Compound	Space group	Case	expt.	Functional	Remark	Result
zinc-blende ZnTe (110)	-	4.3 Å film	ionisation energy 5.76 eV ((110) face)	PBE	-	IP 5.26 eV
SnSiGe2	R3m	Al substituting for Si, 1 in 7	-	PBE	-	N(E) within ~0.4 eV of EF 0.128 states/eV per atom
Al4P3As	R3m	(11-20) surface, 3.9 Å film	-	PBE+D3(BJ)	-	IP 5.93 eV
ScNbSi2	Pmn21	(100) surface, 7.4 Å film	-	rVV10	doubtful: it includes the strain energy of another functional's geometry	surface formation energy 1.89 J/m²